Calculated properties

formula  symmetry  case  theory  remark  result  measured
SrSi₆N₈  Imm2  -1.5% uniaxial strain along [001]  PET-OMat-S (machine-learned potential)  -  elastic strain energy 2.865 meV/atom; uniaxial stress σ (positive in tension) -5.010 GPa  -
RbLiMgF4  P4/mmm  at 8 GPa  GW (G₀W₀@PBE)  -  calculated minimum direct energy gap 9.689 eV  -
In₂GaAlO₆  R3  +1.6% biaxial strain in the (0001) plane  PBE  -  (0001) out-of-plane strain -1.166 %  -
W₃NbS₄Te₄  Pm  +1.2% biaxial strain in the (010) plane  PBE+D3(BJ)  -  average DOS within approximately ±0.4 eV of the Fermi level 0.344 states/eV per atom; elastic strain energy 1.737 meV/atom; avg. in-plane stress (+ = tension) 0.993 GPa  -
RuCoNi₂Si₈  R3m  -  PBE  doubtful: it includes the strain energy of another functional's geometry  heat of formation -0.34 eV per atom  -
copper(II) selenide (CuSe)  P4/nmm  +1.6% uniaxial strain along [110]  PBE+D3(BJ)  -  V/N 18.1 Å³ per atom  unstrained CuSe (P63/mmc): volume 19.31 Å³/atom (diffraction)
Na2Bi2S3Te  Cm  +0.8% uniaxial strain along [100]  PBE  -  hole conductivity effective mass (directional harmonic mean) 0.721 m₀; elastic strain energy 0.146 meV/atom; uniaxial stress σ (positive in tension) 0.305 GPa  -
PtNi₃Si₄  Pm  -1% biaxial strain in the (001) plane  GFN1-xTB (tight binding)  doubtful: it relaxed to a cell whose proportions differ from the given one's by over 8%  V/N 14.4 Å³ per atom  -
Fe₅Co₄Ni  P4/mmm  -  RPBE  -  magnetization M 2.15 μB per atom  Fe5Co4Ni (alloy, Im-3m): saturation moment per atom 2.126 μB (300 K, VSM saturation at room temperature)
ScSbSe₂Te  R3m  -  PBE+D3(BJ)  -  heat of formation -0.85 eV per atom  -
CaWO₃  Pm3̄m  -  r2SCAN  -  lowest optical-branch frequency at the BZ center (negative for an imaginary mode) -55.01 1/cm  -
SrSiP₂  P3m1  -  rVV10  doubtful  average DOS within approximately ±0.2 eV of the Fermi level 0.258 states/eV per atom  -